Simulation summary

We ran r2SCAN on CsNaCd3S4 (space group R3m) and found that its net magnetization is 0.0 μB per atom.

When RbLuMg₃Se₅ (space group P3m1) is calculated with r2SCAN+rVV10, the net magnetization is 0.0 μB per atom.

When CoPd3Cl8 (space group R-3m) is calculated with r2SCAN+U, the net magnetization is 0.0 μB per atom.

When Rb₂PdVBr₆ (space group P4/mmm) is calculated with r2SCAN, the net magnetization is 0.0 μB per atom.

When Ti4TaN5 (space group I4/mmm) is calculated with r2SCAN, the net magnetization is 0.0 μB per atom.

We ran r2SCAN on BaFe₃InO₇ (space group P312) and found that its net magnetization is 0.0 μB per atom.

When Tl2FeAlO4 (space group I-4) is calculated with r2SCAN+rVV10, the net magnetization is 0.0 μB per atom.

When Ti₄IrPtB₂ (space group I4/mcm) is calculated with r2SCAN, the net magnetization is 0.1 μB per atom.

We ran r2SCAN+rVV10 on Fe₃Co₃Si₂ (space group Pn3̄m) and found that its net magnetization is 1.4 μB per atom. When Fe1.5Co1.5Si (alloy, Fm-3m) is measured, the saturation moment per atom is 1.405 μB (1.8 K, SQUID magnetometry).

We ran PBE on YB₄ (space group P4/mbm) and found that its net magnetization is 0.0 μB per atom.

We ran r2SCAN on NaIr₂Si₂ (space group I4/mmm) and found that its net magnetization is 0.0 μB per atom.

When Th₂CCl₂ (space group P3̄m1) is calculated with r2SCAN+rVV10, the net magnetization is 0.0 μB per atom.

When Hf₂OS (space group P6₃/mmc) is calculated with PBE, the net magnetization is 0.0 μB per atom.

We ran r2SCAN on LiYbAlF₆ (space group P3̄1c) and found that its net magnetization is 0.0 μB per atom.

When CaIr4B4 (space group P42/n) is calculated with PBE, the net magnetization is 0.0 μB per atom.

When CsHS (space group P4/nmm) is calculated with r2SCAN, the net magnetization is 0.0 μB per atom.

When Ac₂FeAlO₆ (space group P4/mmm) is calculated with r2SCAN+U, the net magnetization is 0.0 μB per atom.

We ran r2SCAN on TiNbBe₃Al (space group P6₃mc) and found that its net magnetization is 0.2 μB per atom.

When TiAl₂Ge (space group I4/mmm) is calculated with r2SCAN, the net magnetization is 0.0 μB per atom.

We ran r2SCAN+rVV10 on Ca₃Bi₆Te₂Cl₈ (space group R3̄m) and found that its net magnetization is 0.0 μB per atom.

We ran r2SCAN+U+rVV10 on RbCoO2 (space group P21/c) and found that its net magnetization is 0.0 μB per atom.

We ran r2SCAN on CuCr(SO₄)₃ (space group R3̄) and found that its net magnetization is 0.1 μB per atom.

We ran PBE on CaNi2Al3 (space group P6/mmm) and found that its net magnetization is 0.0 μB per atom.

When Sr₂Pr₂NiCrO₈ (space group Amm2) is calculated with r2SCAN+U (remark: 4f moments left out), the net magnetization is 0.3 μB per atom.

We ran r2SCAN on Zr₃Pd (space group I4̄2m) and found that its net magnetization is 0.0 μB per atom.

When LiSnAs (space group P6₃mc) is calculated with r2SCAN, the net magnetization is 0.0 μB per atom.

When BiHgOSeF (space group P4/nmm) is calculated with optB86b-vdW, the net magnetization is 0.0 μB per atom.

When Sr5La2Mn2O10 (space group R-3m) is calculated with r2SCAN+U, the net magnetization is 0.0 μB per atom.

We ran r2SCAN on C₂I (space group Pmma) and found that its net magnetization is 0.0 μB per atom.

We ran r2SCAN on Na2FeSiS4 (space group I-4) and found that its net magnetization is 0.0 μB per atom.

We ran r2SCAN+U on Cs₃FeO₄ (space group P2₁2₁2₁) (remark: the magnetic order is undecided) and found that its net magnetization is 0.4 μB per atom.

We ran r2SCAN on KPtTaTe₃ (space group P2₁/m) and found that its net magnetization is 0.0 μB per atom.